DFT results

TlCa₃F₄ in P4/mmm
functional: DFT-PBE
volume: 18.6 Å³/atom

K₂Zn₂BiP in Pmm2
functional: r2SCAN+rVV10
volume: 28.3 Å³/atom

K₂In₂Al₃F₁₃ in C2/m
functional: r2SCAN+rVV10
volume: 13.9 Å³/atom

face-centered cubic Sn, ISPIN = 1
functional: DFT-r2SCAN
volume: 27.3 Å³/atom
observed: Sn (I41/amd): volume 27.06 Å³/atom (298 K, diffraction)

ThPtSb in P6₃mc
functional: DFT-r2SCAN
volume: 25.0 Å³/atom

Ag₃GaI₄ in Pm3̄m
functional: r2SCAN+rVV10
volume: 29.0 Å³/atom

MgPtSi in Pnma
functional: DFT-PBE
volume: 16.3 Å³/atom

RbKPb₂O₃ in R32
functional: DFT-HSE06
volume: 24.1 Å³/atom

CsInO₂ in Pna2₁
functional: DFT-r2SCAN
volume: 21.4 Å³/atom

GaICl₄ in C2
functional: rev-vdW-DF2
volume: 31.6 Å³/atom

POF₃ in P3̄m1
functional: r2SCAN+rVV10
volume: 13.9 Å³/atom

TeO2 in Fdd2
functional: r2SCAN+rVV10
volume: 15.4 Å³/atom
observed: TeO2 (P41212): volume 14.70 Å³/atom (diffraction)

Cs₂Te in Pnma
functional: r2SCAN+rVV10
volume: 48.5 Å³/atom

Cu₂ZnZrTe₄ in P4̄2m
functional: DFT-r2SCAN
volume: 28.3 Å³/atom

LaTiVO₆ in Pna2₁
functional: DFT-r2SCAN
volume: 12.0 Å³/atom

HgPdCl₆ in R3̄
functional: r2SCAN+rVV10
volume: 22.7 Å³/atom